Calculated properties

We ran r2SCAN on CdIn32Sn8S31 (space group P1) and found that its atomic volume is 27 A^3/atom.
We ran r2SCAN on MoGeSi (space group I4mm) and found that its atomic volume is 14 A^3/atom.
We ran r2SCAN+rVV10 on CaSc7In8Te16 (space group C2/m, No. 12) and found that its atomic volume is 30 A^3/atom.
We ran r2SCANh on RaZn7Sc16O32 (space group Cm, No. 8) and found that its atomic volume is 12 A^3/atom.
When ordered GeSe1.5S0.5 (space group I2_12_12_1, No. 24) is calculated with r2SCAN+rVV10, the atomic volume is 25 A^3/atom.
We ran r2SCAN on Na12B3N7 (space group P1, No. 1) and found that its atomic volume is 15 A^3/atom.
We ran r2SCAN on W4CoNiB4 (space group Pmmm, No. 47) and found that its atomic volume is 10 A^3/atom.
We ran r2SCAN+rVV10 on SrNiO3 (space group Pnma) and found that its atomic volume is 12 A^3/atom.
When Y2AlIrW2O12 (space group P2_1, No. 4) is calculated with r2SCAN, the atomic volume is 11 A^3/atom.
When Ta3Co3GaSiAs (space group C2221) is calculated with r2SCAN, the atomic volume is 15 A^3/atom.
We ran r2SCAN on Ni10Ir5OsTe32 (space group C2, No. 5) and found that its atomic volume is 24 A^3/atom.
When KMn7Pt24 (space group Pm-3m, No. 221) is calculated with r2SCAN, the atomic volume is 15 A^3/atom.
We ran r2SCAN on La4Ga3 (space group I-43d) and found that its atomic volume is 30 A^3/atom.
We ran r2SCAN+rVV10 on BaSrZnTeO6 (space group P42/nnm) and found that its atomic volume is 13 A^3/atom.
We ran r2SCANh on LaIrO3 (space group Pnma, No. 62) and found that its atomic volume is 13 A^3/atom.
We ran r2SCAN on Y5Sn4 (space group P6_3/mcm, No. 193) and found that its atomic volume is 28 A^3/atom.
When V2O5 (space group Pnma) is calculated with r2SCAN+rVV10, the atomic volume is 12 A^3/atom. Measurements on V2O5 (Pmmn) find a volume of 12.91 Å³/atom (diffraction).
We ran r2SCAN+rVV10 on Ba5Ru2O9I2 (space group R-3m, No. 166) and found that its atomic volume is 22 A^3/atom.
When SrY3Si8CN13 (space group P3) is calculated with r2SCAN, the atomic volume is 12 A^3/atom.
We ran r2SCAN+rVV10 on Sc3Zr6GaGe7Te (space group Pmmn, No. 59) and found that its atomic volume is 19 A^3/atom.
We ran r2SCAN on Co2AlB2 (space group Cmmm, No. 65) and found that its atomic volume is 9 A^3/atom.
We ran r2SCAN+rVV10 on Cu2Al2Te3S (space group C2, No. 5) and found that its atomic volume is 25 A^3/atom.
When La12BiMg6Pt4IrO36 (space group P-1) is calculated with HSEsol, the atomic volume is 12 A^3/atom.
We ran r2SCAN on Ca8Mn15CoP16 (space group P1, No. 1) and found that its atomic volume is 19 A^3/atom.